Simulation summary

compound & symmetry & measured & method & volume per atom [Å³ per atom] \\
\hline
AgPdLa$_2$Ge$_2$ & P$\bar{6}$m2, hexagonal & - & SevenNet-l3i5 (machine-learned potential) & 23.9 \\
Cs$_3$F$_2$Cl & P$\bar{3}$m1, trigonal & - & HSE06 & 32.4 \\
K2TlCsS2 & No. 31 & - & SCAN & 32.3 \\
Co$_4$As$_3$PS$_4$ & Cm, monoclinic & - & PBEsol & 14.0 \\
Sc8AsP3Sb4 & I4/mmm & - & r2SCAN & 22.4 \\
Ga$_3$In$_3$Fe$_2$Sc$_8$ & I4/mmm, tetragonal & - & PBEsol & 18.5 \\
CdO & I4/mcm & CdO (Fm-3m): volume 12.94 Å³/atom (diffraction) & PBEsol & 17.0 \\
Sn$_4$AgNi$_2$ & C2/m, monoclinic & - & MACE-MPA-0 (machine-learned potential) & 20.6 \\
ZrTeSe$_4$ & C2/m, monoclinic & - & r2SCAN+D3(BJ) & 26.8 \\
CdIn2GeAs4 & I-42m & - & MACE-MPA-0+D3(BJ) (machine-learned potential) & 27.1 \\
InGeTe3 & P21/m & - & r2SCAN & 31.9 \\
ordered In$_{0.5}$Al$_{0.5}$Bi & I$\bar{4}$2d, tetragonal & - & PET-OMAD-S (machine-learned potential) & 34.8 \\
Ga$_2$Al$_2$BaO$_7$ & P6$_3$/m, hexagonal & - & r2SCAN-L & 12.3 \\
ordered In$_{0.6}$Al$_{0.4}$P & C2/m, monoclinic & - & LDA & 18.3 \\
Mo$_3$Ta$_4$ & P6/mmm, hexagonal & - & r2SCAN & 17.4 \\
Ca8RhAg2 & C2/m & - & PET-OMat-S (machine-learned potential) & 31.1 \\